DFT results

CdCl2-type NiI2 in R-3m, No. 166 / r2SCAN meta-GGA / ΔHf: -0.34 eV/atom; vs measured: formation enthalpy -0.324 eV/atom (298 K)
B-Nb2O5 in C2/c, No. 15, (111) slab / r2SCAN meta-GGA / ionization energy: 7.66 eV; vs measured: Nb2O5 (phase not stated): ionisation energy 7.79 eV
CaAg2SiO4 in P213, No. 198 / HSE06 hybrid DFT / calculated energy gap: 1.86 eV
Li5GaGe2O8 in P21, No. 4 / an optimally tuned hybrid (PBE-based, with a spin-orbit correction) / calculated band gap indirectness (E_dir − Eg) from the optimally tuned hybrid: 0.00 eV
TeO3 in Im-3 / r2SCAN meta-GGA / V/N: 12.0 Å^3/atom; vs measured: TeO3 (R-3c): volume 11.35 Å³/atom (diffraction)
CsTa3TeSe2S3 in Amm2, No. 38 / r2SCAN meta-GGA / shear modulus: 18 GPa / elastic modulus: 47 GPa
B2AsP in P3m1, No. 156 / HSE06 hybrid DFT / calculated direct band gap: 3.06 eV / calculated SOC-corrected band gap: 1.41 eV
Y6Mg23 in Fm-3m, No. 225 / r2SCAN meta-GGA / ΔHf: -0.07 eV/atom
HfVB4 in Immm / r2SCAN meta-GGA / ΔHf: -0.84 eV/atom
Ag4MgNi3O8 in R-3m, No. 166 / r2SCAN meta-GGA (remark: the magnetic order is undecided) / magnetic moment per atom: 0.00 Bohr magnetons per atom
CaCoSi in P4/nmm / r2SCAN meta-GGA / bulk modulus: 65 GPa
Ca2PdAu in Fm-3m, (110) surface / BEEF-vdW, on RPBE's structures (remark: relaxed again to a volume 8% larger than its try's) / H adsorption energy (BEEF-vdW): -0.20 eV / ΔE_CO* (BEEF-vdW): -0.70 eV / difference in adsorption energies (H minus CO) at the BEEF-vdW level: 0.50 eV
Al2Te2S in Cc / r²SCAN+rVV10 / V/N: 27.9 Å^3/atom
Hf3Hg4C2 in P-3m1 / r2SCAN meta-GGA / magnetic moment per atom: 0.00 Bohr magnetons per atom
CsInSbTe in C2/c, No. 15 / r²SCAN+rVV10 / D_calc: 4.87 g/cm3 / energy relative to the most stable decomposition products: 57 meV/atom / crystal binding energy relative to isolated atoms: 2.85 eV/atom
AuHg in Pm-3m, No. 221 / r2SCAN meta-GGA / ΔHf: 0.11 eV/atom
Li2PbZn3O6 in P31m, No. 157 / a fit to the RPA's screening (on r²SCAN's bands) / screening wavenumber: 1.33 Å⁻¹
Ca2AgZn3As4 in P-3m1, No. 164 / r2SCAN meta-GGA / V/N: 21.2 Å^3/atom
CsBa16O16 in Cmmm / r²SCAN+rVV10 / shear modulus: 13 GPa / elastic modulus: 32 GPa
B20 PtAl in P213 / r2SCAN meta-GGA / shear modulus: 83 GPa / elastic modulus: 219 GPa
Fe9Sn5 in P-6m2 / r2SCAN meta-GGA / ΔHf: 0.08 eV/atom
half-Heusler ZrNiGe / r²SCAN+rVV10 / magnetic moment per atom: 0.00 Bohr magnetons per atom
pyrochlore Y2Ti2O7 in Fd-3m, (111) surface / r2SCAN meta-GGA (remark: may be polar) / surface energy γ: 1.45 J/m²
LuPuO4 in R-3m, No. 166 / r2SCAN meta-GGA / ΔHf: -3.48 eV/atom
La2RuPdGe2 in P-4m2 / r2SCAN meta-GGA / maximum magnetic moment on an individual atom: 0.06 Bohr magnetons / volume magnetization μ0M: 0.03 T / Fermi-level spin polarization magnitude: 29 % / energy of the lowest non-ferromagnetic order relative to the ferromagnetic state: 10.5 meV per magnetic atom
LiRhAl2 in Fm-3m / r2SCAN meta-GGA / shear modulus: 66 GPa / elastic modulus: 169 GPa
YHfPd6 in P63/mmc, No. 194 / r2SCAN meta-GGA / bulk modulus: 165 GPa
Hf2Ga2N in P63/mmc / r2SCAN meta-GGA / magnetic moment per atom: 0.00 Bohr magnetons per atom
Ag2HgSnTeS3 in Cm, No. 8 / r²SCAN+rVV10 / D_calc: 6.05 g/cm3 / energy relative to the most stable decomposition products: 49 meV/atom / crystal binding energy relative to isolated atoms: 3.03 eV/atom
Ca13Cd4O17 in P4/mmm / r2SCAN meta-GGA / D_calc: 4.23 g/cm3 / energy relative to the most stable decomposition products: 65 meV/atom / crystal binding energy relative to isolated atoms: 5.05 eV/atom
Ta6Ni16Ge3Si4 in I4/mmm, No. 139, (301) slab, nonmagnetic calculation / r2SCAN meta-GGA / surface energy γ: 2.43 J/m²
Gd2MgHfO6 in Ibca, No. 73 / HSE06 hybrid DFT / calculated direct band gap: 5.13 eV